compound, symmetry, system, functional, remark, result, observed
ordered Ge₀.₃₇₅Si₀.₆₂₅, "Cmm2, #35", -1.6% [010] uniaxial strain, GFN1-xTB (tight binding), -, "strain energy E_s 2.074 meV atom⁻¹; uniaxial stress (+ tensile, − compressive) -1.819 GPa", -
orthorhombic MnLiO₂, -, +0.5% (010) biaxial strain, r²SCAN, -, longest O bond length in the first coordination shell 2.276 Å; strain along the (010) plane normal -0.501 %, -
BSb, -, "two-dimensional structure, biaxially strained in plane by +1%", r²SCAN, -, ionization energy 4.71 eV, -
MgCu2-type Al₂La, -, at 4.5 gigapascals, PBEsol, -, lattice parameter along the a axis 7.911 Å; crystal density 5.174 g/cm^3; average nearest-neighbor distance 2.958 Å; shortest La–X distance (X in the first shell) 3.280 Å; longest La bond length in the first coordination shell 3.426 Å; ΔV/V -5.499 %, "Al2La (C15 (Cu2Mg type), Fd-3m) at ambient pressure: a = 8.18 Å (diffraction); Al2La (Fd-3m) at ambient pressure: density 4.74 g/cm³ (X-ray density)"
Li4WO4, I4/m, -0.5% uniaxial strain along [100], PBEsol, -, unit cell dimension c 3.234 Å; crystal density 4.928 g/cm^3; average nearest-neighbor distance 1.908 Å; shortest Li–X distance (X in the first shell) 1.905 Å; longest Li bond length in the first coordination shell 2.043 Å, -
fluorite-type AuAl₂, -, -, PET-OMAD-S (machine-learned potential), -, volume 18.0 Å³/atom, volume 18.00 Å³/atom (diffraction)
ZnCdGa4Se8, C2, on the lattice of ZnCdAl4Se8, r²SCAN, -, hole effective mass (harmonic mean over directions) 0.370 m_0, -
Sb2Sn2O7, Fd-3m, -, MACE-MPA-0 (machine-learned potential), -, wavenumber of the lowest-lying optical phonon at the Brillouin zone centre (negative if imaginary) -209.3 cm-1, -
AlB₃N₂P₂, "P3m1, #156", -, HSE06@PBE, -, calculated band gap 1.07 eV, -
Ni₂ZnO₄ spinel, -, -, PBEsol, -, volume 9.7 Å³/atom, -
In₃Co, "P4₂/mnm, #136", -, PBEsol, doubtful: it includes the strain energy of another functional's geometry, formation enthalpy -0.06 eV per atom, -
Mg₅LiO₃F₅, "R3m, #160", -, PBEsol, -, formation enthalpy -3.04 eV per atom, -
SnZnN₂, "R3m, #160", -, PBEsol, -, elastic modulus C44 50.78 GPa, -
NaBiSe2, R-3m, -, PBE, doubtful, hole effective mass (harmonic mean over directions) 0.703 m_0, -
Hf3TiO8, P2/m, -, GW (G₀W₀@PBE), -, calculated smallest valence-to-conduction band gap at the same k-point 4.057 eV, -
ZnSe, P63mc, on the lattice of ZnS, PBEsol, -, average nearest-neighbor distance 2.319 Å; average distance from the Se site to its 4 nearest neighbors 2.321 Å, -
GeSb2SeTe3, -, "sheet, +1.5% biaxial strain in its plane", HSE06@PBE, -, calculated smallest valence-to-conduction band gap at the same k-point 0.733 eV, -
B1 LiH, -, "under biaxial strain of -3.6% in the (111) plane, other dimensions fixed", GW (G₀W₀@PBE), -, calculated band gap 4.75 eV, -
ordered YIn₀.₅Ga₀.₅O₃, "P6̄m2, #187", -, PBEsol, -, calculated band gap 2.28 eV, -
Ta₂MgO₆, "P4₂/mnm, #136", at 4 gigapascals, GLLB-SC, -, effective mass of electrons 2.01 m_0, -
Zn₂MgO₃, "Imm2, #44", -2% [010] uniaxial strain, vdW-DF, -, effective mass of electrons 0.25 m_0, -
zinc-blende GaN, -, at 6 gigapascals, PBE, -, calculated band gap 2.00 eV, "GaN (cubic, F-43m) at ambient pressure: band gap 3.3 eV"
Cr₂FeS₂Se₂, "C2/m, #12", -0.8% (001) biaxial strain, PBE, -, longest Se bond length in the first coordination shell 2.545 Å; strain along the (001) plane normal 0.523 %, -
theta-Al₂O₃, "C2/m, #12", -2% [001] uniaxial strain, PBE, -, effective mass of electrons 0.37 m_0, -
In3GaTe4, I422, -, MACE-MPA-0 (machine-learned potential), -, volume 32.5 Å³/atom, -
2H-Si₀.₅Ge₀.₅, -, +1% [11̄00] uniaxial strain, HSE06@PBE, -, calculated smallest valence-to-conduction band gap at the same k-point 0.862 eV, -
sinoite (Si₂N₂O), -, +1.2% [100] uniaxial strain, PBE, -, effective mass of electrons 0.47 m_0, -
Pd2Ni3, Immm, no spin, LDA, doubtful: it includes the strain energy of another functional's geometry, E − E(FM start) -9.06 meV per Ni atom, -
BeAu, "R3̄m, #166", -, PBEsol+SOC, -, volume 13.1 Å³/atom, BeAu (P213): volume 12.71 Å³/atom (diffraction)
Sn₃Pd₃Cu₂Au₄, "P3m1, #156", -, PBE, -, average DOS within approximately ±0.4 eV of the Fermi level 0.531 states/eV per atom, -
NiMn, P4/mmm, -, LDA, -, largest single-site spin moment (m_max) 2.556 μ_B, -
Ge₂SiN₄, "I4̄2d, #122", -, PBEsol, doubtful, hole effective mass (harmonic mean over directions) 1.415 m_0, -